{"compound": "monoclinic intermetallic Rh2Co", "space_group": "C2/m", "method": "r²SCAN", "net spin moment [Bohr magnetons per atom]": 1.1}
{"compound": "LaFe4Al8", "space_group": "I4/mmm", "system": "-2.25% biaxial strain in the (001) plane, other dimensions held", "method": "TM", "net spin moment [Bohr magnetons per atom]": 0.4}
{"compound": "perovskite SrFeO3", "system": "spins up-up-down", "method": "GGA-PBEsol", "net spin moment [Bohr magnetons per atom]": 0.2, "measured": "SrFeO3 (Pm-3m): saturation moment per atom = 0.7 μB (in a saturating field, 4 K, pulsed-field magnetization along [111])"}
{"compound": "rhombohedral CrAs2Se6", "space_group": "R3", "system": "+2.4% biaxial strain in the (0001) plane, other dimensions held", "method": "rev-vdW-DF2", "net spin moment [Bohr magnetons per atom]": 0.2}
{"compound": "alpha-Sr2VO4", "space_group": "I4/mmm", "system": "+1.5% biaxial strain in the (001) plane", "method": "GGA-PBEsol", "net spin moment [Bohr magnetons per atom]": 0.1}
{"compound": "tetragonal Nb2MnFeIr2Al2", "space_group": "P-4m2", "system": "+1.5% biaxial strain in the (001) plane", "method": "HISS", "remark": "doubtful: the cells may be in different spin or electronic states, so their differences needn't come from the stated change", "net spin moment [Bohr magnetons per atom]": 0.1}
{"compound": "tetragonal O", "space_group": "P4_2/mnm", "system": "at 3 GPa", "method": "rVV10", "net spin moment [Bohr magnetons per atom]": 1.0}
{"compound": "tetragonal intermetallic NbCo4Mo5", "space_group": "P4/mmm", "method": "GAM", "net spin moment [Bohr magnetons per atom]": 0.8}
{"compound": "orthorhombic intermetallic Mn3Cu2Zn3", "space_group": "Immm", "method": "LDA", "net spin moment [Bohr magnetons per atom]": 1.2}
{"compound": "MnCoNi2", "space_group": "Pmmm", "system": "+1.5% biaxial strain in the (001) plane, other dimensions held", "method": "r2SCAN+rVV10", "net spin moment [Bohr magnetons per atom]": 0.0}
{"compound": "tetragonal manganese gallium germanide (MnGaGe)", "space_group": "P4/nmm", "system": "-1% biaxial strain in the (001) plane", "method": "SOGGA", "net spin moment [Bohr magnetons per atom]": 0.6, "measured": "unstrained MnGaGe (P4/nmm): saturation moment per atom = 0.5533 μB (4.2 K, saturation magnetization)"}
{"compound": "RhCo", "space_group": "C2/m", "method": "GGA-PBEsol", "net spin moment [Bohr magnetons per atom]": 0.9}
{"compound": "rhombohedral chromium tungsten nitride (CrWN2)", "space_group": "R3m", "system": "spins parallel", "method": "r2SCAN-L", "net spin moment [Bohr magnetons per atom]": 0.6}
{"compound": "YReNi4", "space_group": "F-43m", "system": "on the lattice of YMnNi4", "method": "GGA-PBEsol", "net spin moment [Bohr magnetons per atom]": 0.5}
{"compound": "NbRuCoTi", "space_group": "F-43m", "method": "AM05+SOC", "remark": "not the ground state", "net spin moment [Bohr magnetons per atom]": 0.4}
{"compound": "RbFeI3", "space_group": "P63/mmc", "system": "spins up-up-down-down", "method": "LDA", "net spin moment [Bohr magnetons per atom]": 0.0}
{"compound": "CeGaO3", "space_group": "R-3c", "method": "GGA-PBEsol", "net spin moment [Bohr magnetons per atom]": 0.2}
{"compound": "tetragonal Fe5B2Si", "space_group": "I4/mcm", "system": "at 6 GPa", "method": "GGA-PBEsol", "net spin moment [Bohr magnetons per atom]": 0.9, "measured": "Fe5B2Si (I4/mcm): net moment = 1.13 μB/atom (at 5 K, from the magnetisation in 5 T, on a polycrystal)"}
{"compound": "monoclinic ordered Cu2NiSi0.5Ge0.5O5", "space_group": "Cm", "system": "+2.25% uniaxial strain along [001]", "method": "OFR2", "net spin moment [Bohr magnetons per atom]": 0.3}
{"compound": "rhombohedral titanium rhodium cobalt germanide (TiRhCoGe)", "space_group": "R3m", "system": "-1.6% biaxial strain in the (0001) plane", "method": "HSE06", "net spin moment [Bohr magnetons per atom]": 0.0}
{"compound": "tetragonal Cs5CoSO2", "space_group": "P4/mmm", "method": "PBE0-1/3", "net spin moment [Bohr magnetons per atom]": 0.2}
{"compound": "MnRu4Ge3", "space_group": "I4/mmm", "method": "HSE06", "net spin moment [Bohr magnetons per atom]": 0.0}
{"compound": "rhombohedral lanthanum ruthenium iron oxide (LaRu2FeO6)", "space_group": "R3", "system": "-1.2% biaxial strain in the (0001) plane", "method": "HSE06", "remark": "doubtful", "net spin moment [Bohr magnetons per atom]": 0.3}
{"compound": "tetragonal intermetallic FeNi9Cu2", "space_group": "P4/mmm", "method": "r²SCAN", "net spin moment [Bohr magnetons per atom]": 0.7}